Computed values

FeCoC2O6 in R-3 / GGA-PBE / DOS within ~0.2 eV of E_F 0.741 states/eV per atom / spin polarization near the Fermi level -100 % / largest on-site spin moment 3.722 μ_B
Gd2IrRh4B4 in Fmmm / PBE+U / ΔH_f -0.71 eV/atom
rhombohedral Au5Bi in #155 / GGA-PBE (remark: doubtful) / mean nearest-neighbour (NN) spacing 2.913 Å / c-axis lattice parameter 13.97 Å
trigonal zirconium orthogermanate in #150, under an applied pressure of 0.5 GPa / HSE06@PBE / calculated smallest direct gap 5.846 eV
Ni3Cu3Sn2 in Amm2, -4.5% biaxial strain in the (001) plane, other dimensions held / GGA-PBE / mean nearest-neighbour (NN) spacing 2.518 Å / smallest first-neighbour distance of tin 2.563 Å / largest Sn–ligand distance in the first coordination shell 2.710 Å
spinel tritin tetranitride in #227, under an applied pressure of 12 GPa / HSE06@PBE / calculated smallest direct gap 2.156 eV; vs experiment: Sn3N4 (γ, spinel, Fd-3m) at ambient pressure: band gap = 1.55 eV
trigonal W2Ti2Se7Te in #156 / r2SCAN+rVV10 (remark: doubtful: it includes the strain energy of another functional's geometry) / ΔH_f -0.80 eV/atom
cubic Ni3Zn in #221, at the lattice parameters of Ni3Si / LDA / net spin moment 0.30 Bohr magnetons per atom
CrFe3O6 in R3 / GGA-PBEsol / net spin moment 0.19 Bohr magnetons per atom
PtHg2 in P4/mmm, +1.5% uniaxial strain along [110] / r²SCAN (remark: without LO-TO splitting) / highest-frequency Γ mode without LO–TO splitting 159 cm^-1
tetragonal NaGaSe2 in #122 / PET-OMat-S (machine-learned potential) / ΔH_f -0.86 eV/atom
Hf2TiS6 in C2/m, -2% biaxial strain in the (001) plane / LDA / E_strain 9.605 meV/atom / mean in-plane normal stress in the tension-positive convention -3.999 GPa
In2TeSe in R3m / PBE+D3(BJ) / average volume per atom 32.1 Å^3/atom
double perovskite Ba2ScNbO6 / GGA-PBE / average volume per atom 14.3 Å^3/atom
AuBSi in P63/mmc / GGA-PBEsol (remark: without LO-TO splitting) / highest-frequency Γ mode without LO–TO splitting 754 cm^-1
hexagonal Sc2Hf2Al3 in #191 / GGA-PBE / calculated electronic band gap 0.00 eV
cubic trisilicon tetranitride in #227, at the lattice parameters of Ge3N4 / GGA-PBEsol / Poisson's ratio ν_H in the Hill approximation 0.050 / polycrystalline P-wave velocity 10.09 km/s / aggregate shear-wave velocity V_S 6.944 km/s / Θ_D (elastic) 1046 K; vs experiment: Si3N4 (phase not stated): Poisson's ratio = 0.23 (ceramic, 298 K, pressureless sintered); unstrained Si3N4 (phase not stated): longitudinal speed of sound = 11 km/s (approximate), transverse speed of sound = 6000 m/s (ceramic, hot isostatically pressed, acoustic microscopy pulse echo), Debye temperature = 1248 K
CdGa2PbO6 in R-3, at 3 GPa / WC / calculated smallest direct gap 1.181 eV
InAl5P2As4 in Pmm2, +1.2% biaxial strain in the (010) plane / HSE06@PBE / calculated electronic band gap 1.88 eV
monoclinic GeSiO4 in #5, (001) in-plane biaxial strain of -3.6% / LDA (remark: doubtful) / m_h* (harmonic average over directions) 3.423 m₀
orthorhombic Ti2WNbRu4 in #47 / GGA-PBE / bulk modulus B_0 240 GPa
cubic tin monotelluride, under an applied pressure of 6 GPa / SevenNet-l3i5 (machine-learned potential) / average volume per atom 29.3 Å^3/atom; vs experiment: SnTe (Fm-3m) at ambient pressure: volume = 31.45 Å³/atom (diffraction)
orthorhombic Rb2Au2Ti2PN3 in #42 / GGA-PBEsol / average volume per atom 23.7 Å^3/atom
orthorhombic ScPb2NbO6 in #25 / SevenNet-l3i5 (machine-learned potential) / average volume per atom 14.4 Å^3/atom